{"formula": "wurtzite CdSe", "sg": "P63mc", "xc": "MS2", "average volume per atom [Å³ per atom]": 28.5, "observed": "volume 28.05 Å³/atom (diffraction)"}
{"formula": "W5B21", "sg": "P63/m, no. 176", "xc": "LAK", "average volume per atom [Å³ per atom]": 8.6}
{"formula": "Sr(N3)2", "sg": "Fddd", "xc": "revPBE+D3", "average volume per atom [Å³ per atom]": 15.3}
{"formula": "TmIn3", "sg": "Pm-3m", "xc": "r2SCAN+D3", "average volume per atom [Å³ per atom]": 23.5, "observed": "volume 23.53 Å³/atom (diffraction)"}
{"formula": "gaspéite (nickel(II) carbonate)", "xc": "DFT (PBEsol)", "average volume per atom [Å³ per atom]": 8.8, "observed": "volume 9.05 Å³/atom (diffraction)"}
{"formula": "GdNi", "sg": "Cmcm, no. 63", "xc": "HSEsol", "average volume per atom [Å³ per atom]": 19.7, "observed": "volume 20.66 Å³/atom (diffraction)"}
{"formula": "CsCl-type ScIr", "xc": "r2SCAN+rVV10", "average volume per atom [Å³ per atom]": 16.4, "observed": "volume 16.48 Å³/atom (diffraction)"}
{"formula": "Y-124", "sg": "Cmmm, no. 65", "xc": "r2SCAN meta-GGA", "average volume per atom [Å³ per atom]": 13.4, "observed": "volume 13.47 Å³/atom (diffraction)"}